With MS2, we obtain for zincblende cadmium(II) selenide (space group F-43m, no. 216) a CBM effective mass of 0.09 m_e. When CdSe (F-43m) is measured, the electron mass is 0.119 m_e (film, doped, 10.5 nm, 4.2 K, cyclotron resonance).